Sc4Co6InGa in P-3m1 | DFT (PBEsol) (remark: doubtful) | DOS within ~0.4 eV of EF 1.149 states/eV per atom | spin polarisation near the Fermi level -23.57 % | maximum atom-resolved spin moment 0.358 Bohr magnetons
CaAu2Ge2 in I4/mmm, Al substituting for Ge, 1 in 10 | vdW-DF3-opt2 | DOS within ~0.4 eV of EF 0.346 states/eV per atom
RuCoPbO6 in P312 | HISS | maximum atom-resolved spin moment 1.814 Bohr magnetons
Ag2Cu in P3m1, Zn substituting for Ag (site 3 of 6), 1 in 24 | DFT (PBEsol) | DOS within ~0.4 eV of EF 0.270 states/eV per atom
MgHfCuZn in F-43m, No. 216 | DFT (r2SCAN) (remark: doubtful) | DOS within ~0.4 eV of EF 0.357 states/eV per atom
AgCu9 in P4/mmm, No. 123, (101) surface, film thickness 10.2 Å | hybrid DFT (HSE06) | calculated band gap 0.00 eV
NbRh in Pmma, No. 51 | rev-vdW-DF2 | DOS within ~0.4 eV of EF 0.894 states/eV per atom
MgRhCoSi in F-43m, No. 216, (110) surface, film thickness 8.2 Å | DFT (r2SCAN) | DOS within ~0.2 eV of EF 0.614 states/eV per atom
double perovskite Ba2DySbO6 | DFT (r2SCAN) | average volume per atom 15.1 Å3/atom [observed: volume = 14.98 Å³/atom (diffraction)]
YPt4Ge, (001) film, ~14 Å thick, indexed on the ordered crystal's axes | hybrid DFT (HSE06) | calculated band gap 0.00 eV
Ni2Al5 in C2/c, No. 15, (001) surface, film thickness 13.2 Å | DFT (r2SCAN) (remark: doubtful: it includes the strain energy of another functional's geometry) | surface energy γ 1.74 J/m²
MoOBr4 in I4, neutral O vacancy, 30-atom cell | hybrid DFT (HSE06) | calculated largest Eg near the Fermi energy 0.573 eV | calculated energy gap between occupied and unoccupied states 0.293 eV | total magnetization of the cell 2 Bohr magnetons | maximum atom-resolved spin moment 0.828 Bohr magnetons
Pb2Cd2SnSe5 in R-3m, No. 166, (010) surface, film thickness 8.4 Å | hybrid DFT (HSE06) | surface energy γ 0.18 J/m²
Ta2MoN3 in Pmc21, neutral N vacancy (next to 2 Mo and 3 Ta), 24-atom cell | HISS | DOS within ~0.4 eV of EF 0.244 states/eV per atom
In5P2As2Sb in Cm | hybrid DFT (HSE06) | shortest interatomic distance 2.556 Å
CaAuBi2 in I4/mmm, No. 139, (100) surface, film thickness 9.4 Å | DFT (PBEsol) | work function φ 3.84 eV
Ru2CoCuAl2 in P4/mmm | DFT (PBEsol) | DOS within ~0.2 eV of EF 1.075 states/eV per atom | Voigt–Reuss–Hill shear modulus 104.1 GPa | E_VRH 269.3 GPa | stiffness matrix element C11 292.9 GPa | stiffness matrix element C12 171.8 GPa | stiffness matrix element C13 181.1 GPa
Cs2In2As2O in C2/m, No. 12, (010) surface, film thickness 10.8 Å | rVV10 | ionisation energy 3.88 eV
ZrPtSi in P63mc, No. 186, copper at the platinum position, 1 out of 12 | HISS | DOS within ~0.4 eV of EF 0.215 states/eV per atom
MgBiO3 in R-3, No. 148 | hybrid DFT (HSE06) | ΔHf -1.57 eV/atom
HfMoSi in Pnma | hybrid DFT (HSE06) | DOS within ~0.4 eV of EF 0.328 states/eV per atom
W7Mo5 in C2/m, No. 12, (100) surface, film thickness 13.3 Å | HSE12s (remark: doubtful: it includes the strain energy of another functional's geometry) | surface energy γ 3.61 J/m²
scheelite-type ZrSiO4, iridium at the silicon position, doped with 25% iridium | DFT (LDA) | total magnetization of the cell 1 Bohr magnetons | maximum atom-resolved spin moment 0.400 Bohr magnetons
Ca2Rh4InSb3 in P-4m2, No. 115, neutral vacant antimony site (4-fold site), 30-atom supercell | hybrid DFT (HSE06) | DOS within ~0.4 eV of EF 0.446 states/eV per atom